Calculated properties

GaAlO3 (R32) by HSE06@PBE -> calculated band gap Eg 5.88 eV [observed: GaAlO3 (alloy, R-3c): band gap = 6.45 eV (film, XPS energy-loss onset)]
Ni₂Pd (001) surface (C2/c), t_film = 4.2 Å by PBEsol -> calculated band gap Eg 0.00 eV
AlOCl (Pmmn), 2D sheet, 1L nanosheet by PBE+D3 -> calculated band gap Eg 5.85 eV
NiSBr (Pmmn), 2D sheet, 2-layer stack by optB88-vdW -> calculated band gap Eg 0.00 eV
Pd₆RbK₃Te₈ (C2) by PBE -> calculated band gap Eg 0.39 eV
HfZrN2 (P-6m2), (11-20) surface, 6.3 Å film by r²SCAN -> calculated band gap Eg 0.00 eV
BiSbSe₃ (R3m) by revPBE+D3(BJ) -> calculated band gap Eg 0.00 eV
sellaite (MgF₂) by HSE06@PBE -> calculated band gap Eg 9.46 eV [observed: band gap = 12.0 eV]
Ti2W3 (C2/m), (100) surface, 12.9 Å film by PBE -> calculated band gap Eg 0.00 eV
SiC₃ (C2) by HSE06 -> calculated band gap Eg 3.10 eV
BiSc₂O₄Br (P4/mmm) by r²SCAN -> calculated band gap Eg 2.55 eV
RbO (Immm) by HSE06@PBE -> calculated band gap Eg 3.51 eV